[PET-MAD-S 1.6 (machine-learned potential)] SrMg5Te6 [C2/m, no. 12]: shear modulus (Hill average) = 27.43 GPa, Young's modulus (Hill average) = 68.23 GPa, Poisson's ratio (Hill average) = 0.244, longitudinal speed of sound in a polycrystal = 4.110 km/s, transverse speed of sound in a polycrystal = 2.393 km/s, elastic Debye temperature = 259.8 K
[DFT-r2SCAN] TaMn2B [Cmcm]: elastic Debye temperature = 607.0 K
[MACE-MPA-0 (machine-learned potential)] Al3B3As4Sb2 [P3m1]: formation energy = 0.11 eV/atom
[SevenNet-0 (machine-learned potential)] TiTa2W6 [P-31m, no. 162]: bulk modulus = 272 GPa
[HSE06@PBE] LiSrH3 [Pm-3m, no. 221], in the LiBaH3 lattice: theoretical smallest direct gap = 4.054 eV
[DFT-PBEsol] full-Heusler MnCo2Al, ε_biax = +1.5% in the (001) plane, all other strains zero: magnetic moment = 1.01 μB/atom [experiment: unstrained MnCo2Al (Fm-3m): saturation moment per atom 0.99 μB (polycrystal, 5 K, SQUID magnetometry)]
[vdW-DF] CoNi3Si8 [Cmmm]: density of states within about 0.4 eV of the Fermi level = 0.252 states/eV per atom
[AM05] LaCoNb2O7Br [P4/mmm, no. 123], ε_biax = +1.5% in the (001) plane, all other strains zero: magnetic moment = 0.25 μB/atom
[rSCAN] scheelite-type YVO4, ε_[001] = -4.5%, uniaxial: energy relative to the unstrained cell = 14.35 meV/atom, uniaxial stress, positive in tension = -8.609 GPa
[HSE06+D3(BJ)] Se [Cmme, no. 67], external pressure of 4.5 GPa (remark: doubtful: the cell's symmetry or starting geometry may have kept it from a lower structure): theoretical band gap = 0.00 eV [experiment: Se (P3121) at ambient pressure: band gap 1.8 eV (298 K)]
[DFT-PBEsol] ordered CoGa0.8Al0.2 [P4/mmm, no. 123], ε_[110] = +0.75%, uniaxial: theoretical band gap = 0.00 eV
[DFT-PBEsol] Ti3Sn [Pm-3m, no. 221], +1.6% isotropic strain within the (001) plane: mean Fermi velocity = 1.886 10⁵ m/s, energy relative to the unstrained cell = 1.295 meV/atom, mean in-plane stress, positive in tension = 0.514 GPa
[PET-OMat-S (machine-learned potential)] MnAuLi [I4mm, no. 107]: shear modulus (Hill average) = 24.02 GPa, Young's modulus (Hill average) = 64.55 GPa, elastic constant C11 = 76.15 GPa, elastic constant C12 = 70.39 GPa, elastic constant C13 = 51.72 GPa, elastic constant C33 = 123.7 GPa
[RPA@r2SCAN] ZrIrAs [P4/nmm, no. 129]: formation energy = -0.51 eV/atom
[B3PW91] ordered Hf0.5Zr0.5Mo2O8 [C2, no. 5], external pressure of 5 GPa: theoretical smallest direct gap = 4.749 eV
[r2SCAN+D3(BJ)] Lu2S3 [R-3m, no. 166], +1% isotropic strain within the (0001) plane: electron effective mass = 0.60 m_e
[SevenNet-0 (machine-learned potential)] Hf2Zr2O [P4/mmm, no. 123]: volume = 18.4 Å³/atom
[DFT-r2SCAN] Hf2ZrTi3Sn3 [Amm2, no. 38]: lattice constant a = 3.847 Å, lattice constant b = 12.93 Å, lattice constant c = 7.441 Å, density = 8.507 g/cm³, mean distance to the nearest neighbour = 2.819 Å
[DFT-r2SCAN] CaAs2O4 [I4/mmm] (remark: doubtful: two programs disagree under PBEsol): formation energy = -1.69 eV/atom
[HSE12] MgSc2Fe [P4/mmm], +2% biaxial strain in the (001) plane, other dimensions held (remark: without LO-TO splitting): highest zone-center phonon = 291 cm-1
[DFT-HSE06] AgZn5 [Cmmm, no. 65]: density of states within about 0.2 eV of the Fermi level = 0.274 states/eV per atom, energy relative to the P-62m structure = 53.14 meV/atom
[PET-OMat-S (machine-learned potential)] YIn2AlN4 [C2/m, no. 12] (remark: without LO-TO splitting): highest zone-center phonon = 606 cm-1
[TPSS] Hf4InC2Sb [P-6m2], at 5 GPa (remark: doubtful: the average over energy may be far from the value at the Fermi level itself, and can even change the other way): density of states within about 0.2 eV of the Fermi level = 0.327 states/eV per atom
[DFT-PBEsol] MgSe2 [Pa-3, no. 205], in the MgTe2 lattice: mean distance to the nearest neighbour = 2.611 Å, mean distance from the Se site to its 4 nearest neighbours = 2.835 Å